Simulation summary

At the hybrid DFT (HSE06) level, VAlTe2O8 in P21/c shows a theoretical bandgap energy of 3.99 eV. As measured, VAlTe2O8 (P21/c) has a band gap of 2.9 eV (UV-vis diffuse reflectance).

According to DFT (r2SCAN), LaCuO2 in P63/mmc (temperature: 300) has a lattice thermal conductivity along the most conductive direction at 300 K (BTE, r2SCAN) of 15.44 W/m-K, an average LTC at 300 K excluding isotope scattering, from r2SCAN Boltzmann transport calculations of 13.68 W/m-K, a proportion of heat-carrying phonon scattering due to four-phonon interactions in an r2SCAN BTE calculation at 300 K of 14.6 %, a Λ_50 at 300 K (phonon BTE, r2SCAN) of 121.6 nm, a lattice thermal conductivity κ_a at 300 K from r2SCAN BTE calculations of 12.73 W/m-K and a phonon thermal conductivity along b at 300 K from r²SCAN Boltzmann transport calculations of 12.73 W/m-K.